* ordered MnPS1.5Se1.5 (R3, #146), +1% biaxial strain in the (0001) plane: HSE06 net magnetic moment 0.0 μB/atom
* ordered Hf0.5Ti0.5Si2 (Amm2, #38), -0.5% biaxial strain in the (010) plane: PBE lattice constant a 3.600 Å, lattice constant b 3.625 Å, lattice constant c 14.05 Å, density 6.135 g/cm³, mean distance to the nearest neighbour 2.534 Å, shortest distance from Si to its first shell of neighbours 2.405 Å
* ordered Sc0.5In0.5N (R-3m, #166): PBEsol calculated band gap 1.8 eV
* Cu2O (Pn-3m, #224), +4.5% biaxial strain in the (001) plane, other dimensions held: rigid-ion Morse (force field) (remark: without LO-TO splitting) highest zone-center phonon frequency 538 cm-1; vs experiment: unstrained Cu2O (Pn-3m): highest zone-centre phonon = 79 meV, or 637 cm⁻¹ (Γ4- (Γ15-) mode)
* CuCo2CrO4 (C2/m, #12): PBEsol shortest distance from Cr to its first shell of neighbours 1.881 Å, longest distance from Cr to its first shell of neighbours 1.881 Å
* ordered Cd0.2Hg0.8S0.2Se0.8 (Imm2, #44): LDA (remark: doubtful: it includes the strain energy of another functional's geometry) formation energy -0.3 eV/atom
* In4Al2As5Sb (Cm, #8): r2SCAN formation energy -0.4 eV/atom
* Sn2GePb (Pmm2, #25), +2.4% shear strain between [010] and [001]: PBEsol density of states within about 0.2 eV of the Fermi level 0.148 states/eV per atom, energy relative to the unstrained cell 1.578 meV/atom, shear stress 0.625 GPa
* TiAl3O6 (R3, #146): r2SCAN density of states within about 0.2 eV of the Fermi level 0.419 states/eV per atom, spin polarisation near the Fermi level 100 %, largest spin moment on one atom 0.908 μB
* ferroelectric LiTaO3 (R3c, #161), +1.6% uniaxial strain along [0001], other dimensions held: PBEsol energy relative to the unstrained cell 2.239 meV/atom, uniaxial stress, positive in tension 4.232 GPa
* SnS (Fm-3m, #225), on the lattice of PbS: AM05 shear modulus (Hill average) 29.13 GPa, Young's modulus (Hill average) 70.78 GPa, elastic constant C11 101.1 GPa, elastic constant C12 11.53 GPa, elastic constant C44 21.70 GPa, Poisson's ratio (Hill average) 0.215; vs experiment: unstrained SnS (Pnma): shear modulus = 23.11 GPa (polycrystal, 97% dense, ultrasonic speeds), Young's modulus = 39.6 GPa (ultrasonic pulse echo), Poisson's ratio = 0.37 (ultrasonic pulse echo)
* MoO3-II (P21/m, #11): HSE06@PBE calculated band gap 3.4 eV; vs experiment: MoO3 (Pnma): optical gap = 3.05 eV